Task: estimate the rigid-ion Morse (force field) result for a (100)-oriented surface of tetragonal ordered Zr0.5Ti0.5O2 (#119) (5.8 Å film).
Answer: surface energy 1.74 J/m²

Task: estimate the PBEsol result for a bismuth-for-titanium substitution (site 2 of 2) in rhombohedral ordered Ba0.5Sr0.5TiO3 (#160) (25% Bi) (remark: doubtful).
Answer: net spin moment of the cell 0.441 μB and largest spin moment on one atom 0.084 μB

Q: What does PBE give for a (10-10)-oriented surface of rhombohedral ordered CsCl0.5Br0.5 (#166) (8.9 Å film)?
A: The surface energy is 0.22 J/m².

Q: What does LDA give for an indium-for-silicon substitution in tetragonal GeSi2N4 (#122) (12.5% In)?
A: The theoretical widest gap near the Fermi level is 2.507 eV and the theoretical gap between filled and empty levels is 0.000 eV.

Task: estimate the PBEsol result for a (111)-oriented surface of cubic VPt3 (#221) (11.3 Å film).
Answer: magnetic moment 0.24 μB per atom

Task: estimate the AM05 result for trigonal ZrAl2Ru3 (#164) (remark: doubtful: it includes the strain energy of another functional's geometry).
Answer: formation energy -0.64 eV per atom

Task: estimate the LDA result for an ultrathin sheet of PtSe2.
Answer: electron affinity 4.59 eV

Q: What does revTPSS give for monoclinic ordered YTa0.5Nb0.5O4 (#5) (remark: doubtful: it includes the strain energy of another functional's geometry)?
A: The energy of mixing from YNbO4 and YTaO4 in the C2/c structure is 0.030 meV/atom.

Q: What does PBE+D3(BJ) give for an ultrathin sheet of trigonal TlGaS2 (#156) (2 layers)?
A: The cleavage energy is 0.38 J/m².

Q: What does PBEsol give for a (010)-oriented surface of orthorhombic CoAuSi2 (#31) (16.4 Å film)?
A: The work function is 4.90 eV.

Task: estimate the r2SCAN result for a (001)-oriented surface of orthorhombic V2B3 (#63) (8.9 Å film).
Answer: work function 4.73 eV

Task: estimate the LAK result for orthorhombic Ta3ZrNb2Sn2 (#25) (remark: doubtful: it includes the strain energy of another functional's geometry).
Answer: energy of mixing from Ta3Nb3Sn2 and Ta3Zr3Sn2 in the Pmm2 structure 23.41 meV/atom

Task: estimate the r2SCAN result for neutral tin on the sulfur site (next to 2 Sn and 1 Zr) in orthorhombic ZrSnS4 (#74) (24-atom cell).
Answer: mean outward shift of the defect site's first shell of neighbours 0.087 Å and largest shift of a host atom 0.587 Å

In the lab, CdTe (P63mc) shows a band gap of 1.47 eV (film, UV-Vis absorption).
Q: What does PBE give for the (10-10) surface of wurtzite CdTe (P63mc) (8.1 Å film)?
A: The theoretical smallest direct gap is 1.359 eV.

Task: estimate the PBEsol result for orthorhombic Fe2CoAg (#47).
Answer: density of states within about 0.2 eV of the Fermi level 0.775 states/eV per atom, mean Fermi velocity 2.987 10⁵ m/s, spin polarisation near the Fermi level -58.94 % and largest spin moment on one atom 2.693 μB

Task: estimate the PBE result for the (010) surface of γ-TeO2 (P212121) (7.7 Å film).
Answer: mean distance to the nearest neighbour 1.885 Å, distance between the film's outermost nuclei 6.832 Å and shortest distance between two atoms 1.813 Å